Q: What does r²SCAN+rVV10 give for tetragonal Hf4CO in I4_1md?
A: The average volume per atom is 15.6 Å3/atom.

Task: estimate the r²SCAN result for orthorhombic ScFeC2 in Amm2 (remark: doubtful).
Answer: average volume per atom 10.6 Å3/atom

Task: estimate the optB88-vdW result for monoclinic HfSnS2Se2 in Cm.
Answer: average volume per atom 25.0 Å3/atom

Task: estimate the HSE06 result for Ba2BiTaO6 in C2/m.
Answer: average volume per atom 15.7 Å3/atom

Q: What does r²SCAN give for monoclinic Pb2Sn2HgS5 in Cm (ordered, space group Cm, 50% unlike pairs)?
A: The average volume per atom is 25.9 Å3/atom.

Q: What does HSE06 give for rhombohedral barium metasilicate in R-3m ((0001) in-plane biaxial strain of -1.5%)?
A: The average volume per atom is 11.4 Å3/atom.

Q: What does r²SCAN give for Ba3SrZn3Cl14 in P31m?
A: The average volume per atom is 25.7 Å3/atom.

When unstrained ZnGeP2 (I-42d) is measured, the volume is 20.05 Å³/atom (diffraction).
Q: What does HSE06 give for chalcopyrite zinc germanium phosphide (uniaxial strain ε = +2% along [110])?
A: The average volume per atom is 20.3 Å3/atom.